First-principles data

Task: estimate the RPBE result for ZrTi2N3 (P-3m1) (on the lattice of ZrV2N3).
Answer: density of states within about 0.2 eV of the Fermi energy 0.334 states/eV per atom

Task: estimate the HSE06@PBE result for LiPN2 (I-42d, No. 122) (-1.5% (001) biaxial strain).
Answer: calculated minimum vertical band gap 5.929 eV

Task: estimate the DFT-PBEsol result for NbSn2Te6 (C2/m, No. 12).
Answer: cell volume per atom 29 Å3/atom

Task: estimate the DFT-PBE result for NbV (Cmmm, No. 65) (+1.2% (010) biaxial strain) (remark: without LO-TO splitting).
Answer: highest Γ-point phonon frequency 218 cm⁻¹

Q: What does PET-MAD-S 1.6 (machine-learned potential) give for W2Mo (Fmmm, No. 69) (uniaxial strain ∥ [010]: +1.5%)?
A: The strain energy is 3.292 meV per atom and the uniaxial tensile stress (negative in compression) is 4.412 GPa.

Q: What does WC give for Ca3SiSe (P3m1, No. 156) (remark: doubtful: it includes the strain energy of another functional's geometry)?
A: The E_form is -0.8 eV atom⁻¹.

Q: What does DFT-PBEsol give for Ag2S (Cmcm, No. 63) (relaxed from Cmc2_1)?
A: The cell volume per atom is 19 Å3/atom.
In experiments on Ag2S (P21/c), the volume is 18.95 Å³/atom (diffraction).

Q: What does DFT-PBEsol give for tetragonal rutile SnO2 (-1% (001) biaxial strain)?
A: The (001) out-of-plane strain is 0.742 %.

Task: estimate the SCAN result for W2SeTe3 (Pm, No. 6) (remark: doubtful: it includes the strain energy of another functional's geometry).
Answer: E_form -0.1 eV atom⁻¹

Q: What does PET-OMAD-S (machine-learned potential) give for KSbO3 (Pnma, No. 62) (remark: doubtful)?
A: The ΔE relative to R-3 is 116.0 meV per atom.

Task: estimate the DFT-r2SCAN result for CrNiSe2 (P-3m1).
Answer: density of states within about 0.2 eV of the Fermi energy 0.357 states/eV per atom, Fermi velocity averaged over the Fermi surface 3.301 10⁵ m/s, spin polarization near the Fermi level 99.83 % and highest spin magnetic moment among all atomic sites 3.213 Bohr magnetons

Q: What does SevenNet-0 (machine-learned potential) give for WMn3Co4P4 (Pm) (+2.25% biaxial strain in the (100) plane)?
A: The cell volume per atom is 12 Å3/atom.

Task: estimate the MEAM (force field) result for MnFe3 (Pmm2) (+0.8% biaxial strain in the (010) plane).
Answer: strain energy 1.174 meV per atom and average in-plane stress (σxx + σyy)/2 (tensile > 0) 1.948 GPa

Q: What does DFT-PBE give for Ti2Mn2GaC3 (P63/mmc, No. 194)?
A: The net magnetic moment μ is 0.4 μB/atom.

Q: What does PET-OMat-S (machine-learned potential) give for TiGe (P4/nmm, No. 129)?
A: The cell volume per atom is 17 Å3/atom.

Task: estimate the DFT-PBE result for LaB2 (P6/mmm, No. 191) (+3% (11-20) biaxial strain).
Answer: density of states within about 0.2 eV of the Fermi energy 0.533 states/eV per atom, Fermi velocity averaged over the Fermi surface 5.580 10⁵ m/s and average in-plane stress (σxx + σyy)/2 (tensile > 0) 1.399 GPa

Q: What does DFT-PBE give for BC2N (Pmm2, No. 25) (-2.25% (100) biaxial strain) (remark: without LO-TO splitting)?
A: The highest Γ-point phonon frequency is 1286 cm⁻¹.

Task: estimate the vdW-DF-cx result for GeBi4Te7 (P-3m1, No. 164) (+2% (0001) biaxial strain).
Answer: cell volume per atom 34 Å3/atom

Q: What does DFT (LDA) give for Fe3Co5 (Pmm2, No. 25) (remark: doubtful)?
A: The net magnetic moment μ is 0.8 μB/atom.

Q: What does DFT (LDA) give for TiV3O8 (P2/m, No. 10) ((001) plane strained biaxially by +1%, remaining dimensions unchanged)?
A: The density of states within about 0.4 eV of the Fermi energy is 0.511 states/eV per atom, the spin polarization near the Fermi level is 82.29 % and the highest spin magnetic moment among all atomic sites is 1.320 Bohr magnetons.

Q: What does PBE+D3(BJ) give for AlTaO4 (P-6m2, No. 187)?
A: The cell volume per atom is 11 Å3/atom.
Experimentally, AlTaO4 (C2/m) has a volume of 11.73 Å³/atom (diffraction).

Task: estimate the PBE+D3 result for LiCuBr2 (P-4m2, No. 115) (+0.75% (001) biaxial strain) (remark: doubtful: it relaxed to a cell whose proportions differ from the given one's by over 8%).
Answer: cell volume per atom 22 Å3/atom

Task: estimate the DFT-HSE06 result for YSc4AlN6 (Cm).
Answer: calculated VBM–CBM gap 1.3 eV

Task: estimate the DFT-r2SCAN result for In3Ga2AlP6 (Cm, No. 8) (uniaxial strain ∥ [100]: -1%).
Answer: conduction-band effective mass 0.15 m0